DFT results

* cubic aluminium phosphide: BEEF-vdW G (polycrystalline average) 49.1 GPa, E (polycrystalline average) 123 GPa, Poisson coefficient ν in the isotropic approximation 0.255, c11 128 GPa, c12 61.4 GPa, c13 61.4 GPa
* Lu (P63/mmc): r2SCAN+D4 atomic volume 29.1 Å3/atom [experimental value: volume 29.50 Å³/atom (diffraction)]